DFT results

TiMo₃N₄ [P2/m] ((100)-plane biaxial strain: -2.4%) was studied in r2SCAN, where its density of states within about 0.2 eV of the Fermi energy equals 0.428 states/eV per atom, its strain energy per atom equals 27.13 meV per atom and its half-trace of the in-plane stress tensor (compression negative) equals -18.38 GPa. titanium dioxide [P4₂/nmc] was studied in r2SCAN, where its mean atomic volume equals 9.8 Å³/atom. As measured, TiO2 (P42/mnm) has a volume of 10.39 Å³/atom (diffraction). HfSnO₄ [P-4m2] (keeping the HfTiO₄ lattice) was studied in GW (G₀W₀@PBE), where its calculated bandgap energy equals 3.38 eV. NbMoS4 [Cm] was studied in LDA, where its density of states within about 0.2 eV of the Fermi energy equals 0.487 states/eV per atom. Pb₂CaMoO₆ [Fm-3m] was studied in WC, where its calculated min. direct gap equals 1.769 eV. TaNbC [P3m1] (uniaxial ε_[1-100] = +2%, ε_⊥ = 0) was studied in PBEsol, where its calculated bandgap energy equals 0.00 eV. Pb₃CdSeTe₃ [Pmmm] (uniaxial strain ε = -1.2% along [010]) was studied in LDA (remark: doubtful), where its strain energy per atom equals 1.789 meV per atom. Ag2InGaTe4 [Ama2] was studied in PET-OMat-S (machine-learned potential), where its mean atomic volume equals 33.7 Å³/atom. Zr₅Al₂C₃ [R-3m] was studied in PET-OMat-S (machine-learned potential), where its E_f equals -0.76 eV atom⁻¹. rock-salt scandium nitride (keeping the HfN lattice) was studied in rev-vdW-DF2, where its density of states within about 0.2 eV of the Fermi energy equals 0.022 states/eV per atom, its modulus of rigidity (Hill average) equals 157.6 GPa, its isotropic Young's modulus in the Voigt–Reuss–Hill (VRH) scheme equals 372.9 GPa, its C11 equals 391.0 GPa, its C12 equals 98.51 GPa and its C44 equals 165.7 GPa. CsCl-type cobalt aluminide (under an applied pressure of 3 GPa) was studied in PBEsol, where its mean atomic volume equals 11.2 Å³/atom. Within LDA, FeCoNi₂ [Cm] ((001)-plane biaxial strain: +3%) is found to have a mean atomic volume of 10.5 Å³/atom. Within LDA, CoFe [Pm-3m] (uniaxial ε_[111] = +2%, ε_⊥ = 0) is found to have a density of states within about 0.2 eV of the Fermi energy of 0.835 states/eV per atom, a spin polarization ratio near the Fermi energy of -67.47 %, a highest spin moment of any atom of 2.591 Bohr magnetons, a strain energy per atom of 4.972 meV per atom and a stress along the uniaxial loading direction (positive for tension) of 8.365 GPa. In experiments on unstrained CoFe (Pm-3m), the ordered moment is 2.9 μB (for Fe). Within MACE-MPA-0 (machine-learned potential), ScIn2GaO6 [R3] (-2% biaxial strain in the (0001) plane) is found to have a strain energy per atom of 10.15 meV per atom and a half-trace of the in-plane stress tensor (compression negative) of -6.822 GPa. MnAl [Pm-3m] was studied in WC, where its highest spin moment of any atom equals 1.819 Bohr magnetons. Experimentally, MnAl (τ, P4/mmm) has an ordered moment of 1.94 μB (for Mn). HgZn₂SeTe₂ [P3m1] was studied in Stillinger-Weber (force field), where its modulus of rigidity (Hill average) equals 20.20 GPa, its isotropic Young's modulus in the Voigt–Reuss–Hill (VRH) scheme equals 54.05 GPa, its C11 equals 78.42 GPa, its C12 equals 40.75 GPa, its C13 equals 41.69 GPa and its C33 equals 97.40 GPa. Within PBE, MnCoPd3Ni3 [P4mm] (-1% uniaxial strain along [001]) is found to have an a-axis length of 3.770 Å, a unit cell dimension c of 7.309 Å, a density of 9.740 g cm⁻³, an average nearest-neighbour interatomic distance of 2.566 Å, a minimum first-shell distance around Ni of 2.521 Å and a longest Ni–X distance (X = first-shell neighbor) of 2.675 Å. Sc₂Se₂Te [R3m] was studied in optB88-vdW, where its harmonic mean of the directional hole effective masses equals 0.434 m0. HZO [P2₁/c] was studied in PBEsol, where its ΔE relative to Pmmn equals 29.52 meV per atom. Within PBEsol, Y₃Ge₆N₁₁ [P4bm] is found to have a mean atomic volume of 13.3 Å³/atom. CdMgGa₄O₈ [F-43m] was studied in PBEsol, where its mean atomic volume equals 11.0 Å³/atom. Within r2SCAN, KTlCoO₂ [C2/c] is found to have a net magnetic moment μ of 0.00 Bohr magnetons per atom. Pb3SnTi2O9 [Pmm2] (+3.6% biaxial strain in the (010) plane) was studied in PBE, where its a-axis length equals 4.005 Å, its cell parameter along the b axis equals 11.30 Å, its unit cell dimension c equals 5.068 Å, its density equals 7.097 g cm⁻³, its average nearest-neighbour interatomic distance equals 2.028 Å and its minimum first-shell distance around Pb equals 2.445 Å. NaCrN₂ [I-42d] ((001)-plane biaxial strain: +1.6%) was studied in PBE, where its net magnetic moment μ equals 0.24 Bohr magnetons per atom.